First-principles data

Measurements on BiVO4 (I41/amd) find a volume of 14.63 Å³/atom (diffraction).
Q: What does r²SCANh give for tetragonal zircon bismuth vanadium tetraoxide?
A: The volume is 14.2 Å³ per atom.

Task: estimate the DFT-r2SCAN result for CoGeTeO6 [P312].
Answer: net magnetic moment 0.00 μB per atom

Q: What does DFT-r2SCAN give for rhombohedral yttrium cyanamide [R-3c]?
A: The net magnetic moment is 0.00 μB per atom.

Q: What does DFT-r2SCAN give for Sc8C4S2IBr [Pmm2]?
A: The mean surface energy of the equilibrium shape is 0.35 J/m², the share of the equilibrium shape on its main form of face is 80 %, the flatness of the equilibrium shape is 7.59, the elongation of the equilibrium shape is 1.02, the sphericity of the equilibrium shape is 0.51 and the formation energy of a 5 nm particle is -1.210 eV per atom.

Task: estimate the r²SCAN+rVV10 result for tetragonal PbLa2S4 [I-42d].
Answer: volume 24.1 Å³ per atom

Q: What does DFT-PBEsol give for tetragonal Ba5Pt2Ga2O5 [I4/mmm]?
A: The volume is 19.8 Å³ per atom.

Task: estimate the DFT-HSE06 result for Zr2VCo2IrGeBi2 [Imm2].
Answer: computed band gap 1.29 eV

Task: estimate the r²SCAN+rVV10 result for Cs2AgCrTe4 [Fddd].
Answer: shear modulus 6 GPa and Young's modulus 16 GPa

Q: What does DFT-r2SCAN give for interstitial Ag in BaVF7 [Pa-3]?
A: The volume that one added Ag atom takes up is 124.4 Å³ and the change of the cell's net moment with one Ag atom added is 1 μB.

Task: estimate the r²SCAN+rVV10 result for rhombohedral ScHfAsP [R3m].
Answer: density 7.22 g/cm³, energy above competing phases 38 meV/atom, cohesive energy 5.87 eV/atom and states at Fermi level 0.37 per eV per atom

Task: estimate the DFT-HSE06 result for monoclinic Ca2LaTaO6 [Pc].
Answer: formation energy -3.26 eV per atom

Q: What does r²SCAN+U give for orthorhombic Mg14FeCrO16 [Pmmm]?
A: The net magnetic moment is 0.00 μB per atom.

Task: estimate the DFT-HSE06 result for cubic Zn4Te3Se [P-43m].
Answer: computed least direct gap 2.08 eV and computed band gap with spin-orbit coupling 1.81 eV

Task: estimate the DFT-r2SCAN result for an orthorhombic Tl2ZnO2(211) slab [Ibam].
Answer: ionization potential 4.27 eV

Task: estimate the DFT-r2SCAN result for monoclinic Li3Ag2AuSc2Ga4O12 [C2/m].
Answer: volume 10.9 Å³ per atom

Task: estimate the r²SCAN+rVV10 result for rhombohedral CsY3Te4 [R-3m].
Answer: volume 33.6 Å³ per atom

Task: estimate the DFT-r2SCAN result for orthorhombic CaPtSiO5 [P212121].
Answer: shear modulus 48 GPa and Young's modulus 128 GPa

Task: estimate the B3LYP result for triclinic Sr13YCu27PdO28 [P1].
Answer: volume 15.8 Å³ per atom

Task: estimate the DFT-HSE06 result for monoclinic LiCaYMg3N4 [Pc].
Answer: computed least direct gap 3.36 eV and computed band gap with spin-orbit coupling 3.35 eV

Q: What does DFT-r2SCAN give for Ca6MnN5 [P63/mcm]?
A: The volume is 16.9 Å³ per atom.

Q: What does DFT-r2SCAN give for orthorhombic CuScO3 [Pnma]?
A: The volume is 9.8 Å³ per atom.

Q: What does DFT-HSE06 give for monoclinic Ag14Hg7RuSi6O28 [C2]?
A: The computed band gap is 0.00 eV.

Q: What does DFT-HSE06 give for monoclinic RaTe3O9 [P21/m]?
A: The volume is 15.8 Å³ per atom.

Q: What does DFT-r2SCAN give for tetragonal LaUO4 [I41/amd]?
A: The volume is 13.8 Å³ per atom.